DFT results

Mn2Sb (P4/nmm) was studied in SevenNet-l3i5 (machine-learned potential) (remark: not the ground state), where its atomic volume equals 17 Å³ per atom.

W2MoSi6 (C222) was studied in PBE, where its atomic volume equals 14 Å³ per atom.

chalcopyrite MgSiN<sub>2</sub> was studied in MACE-MPA-0 (machine-learned potential), where its atomic volume equals 11 Å³ per atom.

Mg6Zn2Te7Se (Imm2) was studied in PET-OMAD-S (machine-learned potential), where its atomic volume equals 25 Å³ per atom.

Within PBE, Ba<sub>2</sub>LaTaO<sub>6</sub> (C2/m, no. 12) is found to have an atomic volume of 17 Å³ per atom.

Within PBE, InAlSb2 (R3m) is found to have an atomic volume of 33 Å³ per atom.

Within r²SCAN+rVV10, WMoO6 (Pm) is found to have an atomic volume of 12 Å³ per atom.

Within r²SCAN+rVV10, Ag6In8BiSb (Cm) is found to have an atomic volume of 23 Å³ per atom.

ordered In0.5Ga0.5AlO3 (Cm, #8) was studied in PBEsol, where its atomic volume equals 11 Å³ per atom.

B4AlSbAs4 (Cm) was studied in PET-OMAD-S (machine-learned potential), where its atomic volume equals 16 Å³ per atom.

Within Stillinger-Weber (force field), Cd<sub>2</sub>TeS (P-4m2, no. 115) is found to have an atomic volume of 29 Å³ per atom.

Within PET-MAD-S 1.6 (machine-learned potential), WC-type MoC is found to have an atomic volume of 10 Å³ per atom.

Within PET-MAD-S 1.6+D3(BJ) (machine-learned potential), In<sub>3</sub>GaP<sub>4</sub> (P-43m, no. 215) is found to have an atomic volume of 24 Å³ per atom.

β-MgCl2 (P-3m1) was studied in LDA, where its atomic volume equals 21 Å³ per atom. In experiments on it, the volume is 22.68 Å³/atom (diffraction).

ScGaGeSiO<sub>7</sub> (P1, no. 1) was studied in r2SCAN, where its atomic volume equals 11 Å³ per atom.

rhombohedral LaGaO<sub>3</sub> was studied in LDA, where its atomic volume equals 12 Å³ per atom. As measured, it has a volume of 11.91 Å³/atom (diffraction).

SnGeSb2SeTe4 (Cm) was studied in PBE, where its atomic volume equals 33 Å³ per atom.

Within PBE, AgTcO<sub>4</sub> (I4<sub>1</sub>/a, no. 88) is found to have an atomic volume of 15 Å³ per atom. In the lab, it shows a volume of 13.84 Å³/atom (100 K, diffraction).

omega-phase Zr was studied in PBEsol, where its atomic volume equals 22 Å³ per atom. As measured, Zr (Im-3m) has a volume of 23.72 Å³/atom (diffraction).

Within Stillinger-Weber (force field), Hg<sub>4</sub>Zn<sub>2</sub>Se<sub>3</sub>Te<sub>3</sub> (Pm, no. 6) is found to have an atomic volume of 29 Å³ per atom.

KHg<sub>2</sub> (Imma, no. 74) was studied in r2SCAN, where its atomic volume equals 32 Å³ per atom. Experiment gives it a volume of 30.55 Å³/atom (diffraction).

Within PBEsol, In<sub>2</sub>Al<sub>2</sub>As<sub>2</sub>PSb (Amm2, no. 38) is found to have an atomic volume of 26 Å³ per atom.

Within PBE, Ba<sub>2</sub>BiPbO<sub>6</sub> (C2/m, no. 12) is found to have an atomic volume of 17 Å³ per atom.

Within SevenNet-l3i5 (machine-learned potential), monoclinic BaBiO<sub>3</sub> (C2/m, no. 12) is found to have an atomic volume of 17 Å³ per atom. In the lab, it shows a volume of 16.42 Å³/atom (diffraction).

SnGe (R-3m, no. 166) was studied in PET-MAD-S 1.6 (machine-learned potential), where its atomic volume equals 29 Å³ per atom.

Ag<sub>5</sub>PS<sub>4</sub>ICl (Pm, no. 6) was studied in PBE, where its atomic volume equals 23 Å³ per atom.

SiGeC<sub>4</sub>N<sub>8</sub> (P-43m, no. 215) was studied in PBE, where its atomic volume equals 22 Å³ per atom.

Si<sub>4</sub>Sn<sub>3</sub>Ge (Pm, no. 6) was studied in PBE, where its atomic volume equals 27 Å³ per atom.

PbSbAsO<sub>6</sub> (P312, no. 149) was studied in MACE-MPA-0 (machine-learned potential), where its atomic volume equals 14 Å³ per atom.

Within LDA, LaY<sub>3</sub>Se<sub>4</sub> (Pm-3m, no. 221) is found to have an atomic volume of 24 Å³ per atom.

Within PET-OMat-S (machine-learned potential), AlCu (R-3m) is found to have an atomic volume of 14 Å³ per atom. As measured, AlCu (C2/m) has a volume of 14.03 Å³/atom (diffraction).

LuCoMnSi<sub>2</sub> (I-4m2, no. 119) was studied in PET-OMat-S (machine-learned potential), where its atomic volume equals 15 Å³ per atom.